Calculated properties

r2SCAN meta-GGA run on WC-type NbN (P-6m2), -2.4% biaxial strain in the (0001) plane finished: calculated band gap = 0.0 eV; vs expt.: unstrained NbN (Fm-3m): band gap = 0 eV (a metal, no gap)